Computed values

Compound, Symmetry, Case, Theory, Remark, Result, measured
NaTaN2, "I-42d, no. 122", "(110) slab, thickness t = 15.0 Å", DFT-HSE06, -, ionization energy 4.4 eV, -
Ti4WAl2C3, "R3m, no. 160", -, DFT (LDA), -, density of states within about 0.4 eV of the Fermi level 0.354 states/eV per atom, -
Cu4As, "I4/m, no. 87", -, DFT-r2SCAN, -, lattice constant a 5.816 Å; lattice constant c 3.704 Å; density 8.723 g/cm³; mean distance to the nearest neighbour 2.544 Å; shortest distance between two atoms 2.541 Å, -
Pb2RuBiO6, "P21/c, no. 14", "(001) slab, thickness t = 8.3 Å", r2SCAN+rVV10, not the ground state, ionization energy 4.5 eV, -
SrMgPd4Sn2, "R-3m, no. 166", "(11-20) slab, thickness t = 6.8 Å", rev-vdW-DF2, doubtful, density of states within about 0.2 eV of the Fermi level 0.473 states/eV per atom, -
In3GaP4, I-42m, "(100) surface, 8.7 Å film", DFT-r2SCAN, -, ionization energy 5.5 eV, -
AuBi, -, "(110) slab, ~10 Å thick", DFT-r2SCAN, -, density of states within about 0.2 eV of the Fermi level 0.613 states/eV per atom, -
PbCN2, Pnma, "sheet, 2 layers", HSE12s, -, ionization energy 5.0 eV, -
SrSiV2O8, "P-3, no. 147", "(11-20) slab, thickness t = 7.9 Å", DFT-PBEsol, -, surface energy 2.4 J/m2, -
SrMg2Ir2, "I4/mmm, no. 139", "(100) slab, thickness t = 10.9 Å", DFT-r2SCAN, -, work function 3.7 eV, -
ZrO2, "Pnma, no. 62", -, DFT-PBEsol, -, volume 14 Å³/atom, ZrO2 (P21/c): volume = 11.74 Å³/atom (diffraction)
Hf2TiGa2, "P4/mbm, no. 127", -, DFT-r2SCAN, -, net moment 0.4 μB/atom, -
Mg2In9Ga, "P4/mmm, no. 123", -, OFR2, doubtful: it includes the strain energy of another functional's geometry, energy of formation 0.0 eV/atom, -
TaMo3Ge4Si4, "Pm, no. 6", "aluminum replacing silicon (next to 3 Ge, 3 Mo, 2 Si and 2 Ta), 1 out of 8", r2SCAN+rVV10, -, density of states within about 0.4 eV of the Fermi level 0.282 states/eV per atom, -
PuPt5, "F-43m, no. 216", -, HISS, not the ground state, density of states within about 0.4 eV of the Fermi level 0.848 states/eV per atom; spin polarisation near the Fermi level 44.70 %; largest spin moment on one atom 4.679 μB, -
CaPtAuAl2, "P4/nmm, no. 129", "neutral calcium vacancy, 30-atom supercell, elemental reference states", DFT-HSE06, doubtful: it includes the strain energy of another functional's geometry, defect formation energy 3.2 eV, -